Computed values

Co2Sc (Fd-3m)
functional: revTPSS
a: 6.808 angstrom
lab value: a = 6.921 Å (C15 Cu2Mg type)

Ag2WO4 (silver tungstate) (Pnn2)
functional: r2SCAN+rVV10
theoretical smallest valence-to-conduction band separation at the same k-point: 1.61 eV
lab value: optical gap = 3.22 eV (at an unstated temperature, on a commercial sample)

KV2O13I3 (Ima2)
functional: r2SCAN, corrected for spin-orbit coupling
enthalpy of formation: -1.25 eV/atom

zinc-blende aluminum phosphide
functional: revTPSS
bulk modulus K: 86 GPa
lab value: bulk modulus = 95 GPa

rock-salt cadmium oxide
functional: r2SCAN+rVV10
average volume per atom: 12.9 Å³ per atom
lab value: volume = 12.94 Å³/atom (diffraction)

orthorhombic neodymium gallate
functional: AM05
remark: without LO-TO splitting
top zone-centre optical mode: 663 cm⁻¹

Au2LaGe2 (I4/mmm)
functional: rev-vdW-DF2
sound velocity, longitudinal: 3.53 km/s
S-wave velocity VS: 1.71 km/s
characteristic Debye temperature Θ: 206 K

calomel (mercurous chloride)
functional: PBE0
remark: the highest polar mode's
zone-center TO phonon frequency: 253 cm⁻¹

Y3Ga5O12 garnet
functional: PBE
a: 12.421 angstrom
lab value: a = 12.27 Å (garnet)

PdMn (Pm-3m)
functional: PBE0
average volume per atom: 15.3 Å³ per atom
lab value: volume = 15.63 Å³/atom (diffraction)

AlB2-type zirconium diboride
functional: MS2
average volume per atom: 10.2 Å³ per atom
lab value: volume = 10.18 Å³/atom (diffraction)

ZnAs2 (zinc diarsenide) (P21/c), structure relaxed at the r²SCAN level
functional: an optimally tuned hybrid with spin-orbit coupling
theoretical smallest valence-to-conduction band separation at the same k-point: 0.95 eV
lab value: band gap = 1.05 eV (monoclinic, exciton optical spectroscopy)

BaMnF4 (barium manganese fluoride) (Cmc21)
functional: r2SCAN+U, Reuss's bound, as under hydrostatic pressure
bulk modulus K: 54 GPa

AgIO3 (Pca21), on the r2SCAN+rVV10 structure
functional: LC-ωPBE
theoretical smallest valence-to-conduction band separation at the same k-point: 9.32 eV
lab value: band gap = 3.4 eV (approximate value)

Fe2BP3O12 (P63/m)
functional: r2SCAN
a: 8.042 angstrom
cell parameter along the c axis: 7.435 angstrom
lab value: a = 8.035, c = 7.416 Å (hexagonal, single crystal)

tetragonal cadmium diphosphide
functional: revPBE
theoretical smallest valence-to-conduction band separation at the same k-point: 1.66 eV
lab value: band gap = 2.02 eV (single crystal, 293 K)